Simulation summary

compound; space group; case; functional; remark; result; expt.
Na2TaNbO6; P4/mmm; -2% biaxial strain in the (001) plane; PBE; -; "total energy per atom referenced to zero strain 16.05 meV per atom; average in-plane normal stress (+ tensile, − compressive) -10.52 GPa"; -
Mo2RuCo; P4/mmm; at the lattice parameters of Ta2RuCo; MACE-MPA-0 (machine-learned potential); -; min. optical phonon freq. at Γ (imag. as negative) -104.3 cm-1; -
NbN; I41md; -; PBE; -; mean atomic volume 11.0 A^3/atom; NbN (Fm-3m): volume = 10.52 Å³/atom (diffraction)
MgI2; -; 2D form, uniaxial strain εyy = +1.6%, y in-plane and ⊥ shortest lattice vector; vdW-DF-cx; -; "total energy per atom referenced to zero strain 1.268 meV per atom; 2D uniaxial stress σ (positive in tension) 0.489 N/m"; -
NiGa2Te4; P-42m; -; PBE; -; mean atomic volume 29.6 A^3/atom; -
ordered WS0.75Se1.25; P3m1; ordered P3m1 structure with 10% unlike-atom pairs; GFN1-xTB (tight binding); -; mean atomic volume 18.1 A^3/atom; -
B2NP; R3m; -1.6% isotropic strain within the (0001) plane; LDA; -; min. optical phonon freq. at Γ (imag. as negative) 293.5 cm-1; -
ordered In0.5Al0.5Sb; P3m1; +0.5% isotropic strain within the (0001) plane; PBE; -; calculated band gap 0.42 eV; -
ordered InTe0.75S0.25; Cmmm; -; r2SCAN; doubtful: it includes the strain energy of another functional's geometry; ΔEf -0.41 eV per atom; -
ZrNbAu2; Amm2; -; r2SCAN; -; mean atomic volume 18.6 A^3/atom; -
ReSTe; P-3m1; on the lattice of WSTe; LDA; -; N(E) within ~0.2 eV of EF 0.679 states/eV per atom; -
stannite Cu2CdSnSe4; I-42m; -0.8% isotropic strain within the (001) plane; PBEsol; -; mean atomic volume 23.9 A^3/atom; unstrained Cu2CdSnSe4 (I-42m): volume = 24.26 Å³/atom (diffraction)
In4GaP2As3; R3m; -; PET-MAD-S 1.6 (machine-learned potential); -; mean atomic volume 26.2 A^3/atom; -
AlSn; P-6m2; [0001] axis strained uniaxially by -4.5%; PET-OMAD-S (machine-learned potential); -; "total energy per atom referenced to zero strain 17.27 meV per atom; σ (uniaxial, tension positive) -5.207 GPa"; -
ordered Ga0.5Al0.5N; Cm; -; SevenNet-0+D3(BJ) (machine-learned potential); -; mean atomic volume 10.9 A^3/atom; -
In2CO3; P6_3/mcm; -; r2SCAN; -; calculated band gap 0.00 eV; -
GaP; P-6m2; -; PBE; -; mean atomic volume 18.0 A^3/atom; GaP (F-43m): volume = 20.24 Å³/atom (diffraction)
Zn4ZrP2As2; P4/mmm; -; MACE-MPA-0 (machine-learned potential); -; C44 21.80 GPa; -
NbNi9Ga2; P4/mmm; -2% isotropic strain within the (001) plane; PBEsol; doubtful: the average over energy may be far from the value at the Fermi level itself, and can even change the other way; N(E) within ~0.4 eV of EF 0.531 states/eV per atom; -
Hf2Zr5CN6; Cm; +1.2% isotropic strain within the (001) plane; PBEsol; -; "longest Zr–neighbour distance in the first coordination sphere 2.351 Å; lattice strain perpendicular to the (001) planes -0.839 %"; -
BaEu2Ir4Ge16; I4/mmm; -; PBE+U; -; "unit cell dimension a 6.555 Å; length of lattice vector c 22.52 Å"; -
TaMo; Cmmm; -; r2SCAN; doubtful: it includes the strain energy of another functional's geometry; ΔEf -0.10 eV per atom; -
La2Bi; I4/mmm; +0.75% isotropic strain within the (001) plane; LDA; -; calculated band gap 0.00 eV; -
ScZrTaV; Pmm2; -; PBEsol; -; ΔEf 0.26 eV per atom; -